Simulation summary

Q: What does MACE-MPA-0 (machine-learned potential) give for YbTlSSe (R3m) (remark: doubtful: it relaxed to a cell whose proportions differ from the given one's by over 8%)?
A: The average volume per atom is 25.8 Å³ per atom.

Task: estimate the DFT (PBEsol) result for tetragonal HfZrSiGeO8 (I-4, tetragonal) (superlattice with a 1 + 1 repeat).
Answer: average volume per atom 10.0 Å³ per atom

Task: estimate the PET-MAD-S 1.6 (machine-learned potential) result for orthorhombic In2GaP2As (Imm2, orthorhombic).
Answer: average volume per atom 24.7 Å³ per atom

Task: estimate the DFT (PBE) result for orthorhombic TaNbCN (Pmma, orthorhombic) (superlattice with a 1 + 1 repeat).
Answer: average volume per atom 11.0 Å³ per atom

Q: What does MACE-MPA-0 (machine-learned potential) give for hexagonal hafnium titanium carbide HfTiC2 (P-6m2, hexagonal) (remark: doubtful: it relaxed to a cell whose proportions differ from the given one's by over 8%)?
A: The average volume per atom is 11.5 Å³ per atom.

Q: What does DFT (PBE) give for monoclinic Nb4AsP3 (Cm, monoclinic)?
A: The average volume per atom is 16.4 Å³ per atom.

Q: What does DFT-LDA give for tetragonal LiSc intermetallic (P4/mmm, tetragonal) (superlattice with a 1 + 1 repeat)?
A: The average volume per atom is 19.9 Å³ per atom.

Q: What does DFT (PBE) give for Zn2SeS (P3m1) (4 + 4 superlattice)?
A: The average volume per atom is 21.9 Å³ per atom.

Q: What does DFT (PBEsol) give for hexagonal tungsten nitride WN (P6_3/mmc, hexagonal)?
A: The average volume per atom is 10.0 Å³ per atom.
Experiment gives WN (P-6m2) a volume of 10.23 Å³/atom (diffraction).

Q: What does PET-MAD-S 1.6 (machine-learned potential) give for tetragonal BInP2 (P-4m2, tetragonal)?
A: The average volume per atom is 17.8 Å³ per atom.

Q: What does DFT (PBEsol) give for hexagonal cobalt silicide Co3Si2 (P-6m2, hexagonal)?
A: The average volume per atom is 11.5 Å³ per atom.

Q: What does DFT-LDA give for triclinic CoCuAs2P2 (P1, triclinic) (superlattice with a 4 + 4 repeat)?
A: The average volume per atom is 15.2 Å³ per atom.

Q: What does MACE-MPA-0+D3(BJ) (machine-learned potential) give for Mg3AsP (Cmme) (1 + 1 superlattice)?
A: The average volume per atom is 21.9 Å³ per atom.

Q: What does DFT (PBEsol) give for orthorhombic BaSrPt2Al2 intermetallic (Pmm2, orthorhombic) (superlattice with a 2 + 2 repeat)?
A: The average volume per atom is 25.5 Å³ per atom.

Task: estimate the DFT (PBE) result for rhombohedral In2Ga2SbAs3 (R3m, rhombohedral).
Answer: average volume per atom 28.3 Å³ per atom

Q: What does DFT-LDA give for orthorhombic yttrium aluminum germanide YAlGe (Cmcm, orthorhombic)?
A: The average volume per atom is 19.2 Å³ per atom.
Experiment gives it a volume of 20.31 Å³/atom (diffraction).

Task: estimate the PBE+D3(BJ) result for trigonal Sn2S2SeTe (P3m1, trigonal).
Answer: average volume per atom 25.2 Å³ per atom

Task: estimate the DFT (PBE) result for Cu2MnSnSe2S2 (Fmm2) (1 + 1 superlattice).
Answer: average volume per atom 22.4 Å³ per atom

Task: estimate the DFT (PBE) result for CuAu-ordered GaInSb2 (P-4m2, tetragonal).
Answer: average volume per atom 33.2 Å³ per atom

Q: What does DFT (PBEsol) give for tetragonal magnesium zinc telluride MgZnTe2 (P-4m2, tetragonal)?
A: The average volume per atom is 30.6 Å³ per atom.

Q: What does PET-MAD-S 1.6 (machine-learned potential) give for TiTaN2 (P-6m2)?
A: The average volume per atom is 10.0 Å³ per atom.

Task: estimate the DFT (PBEsol) result for rhombohedral LiBiTiSnO6 (R3, rhombohedral) (superlattice with a 1 + 1 repeat).
Answer: average volume per atom 11.9 Å³ per atom

Q: What does r2SCAN meta-GGA give for rhombohedral hafnium zirconium tin hydride Hf2ZrSnH8 (R-3m, rhombohedral) (superlattice with a 1 + 1 repeat)?
A: The average volume per atom is 10.4 Å³ per atom.

Q: What does DFT (PBE) give for Y2TaNbO8 (P1) (2 + 2 superlattice)?
A: The average volume per atom is 12.1 Å³ per atom.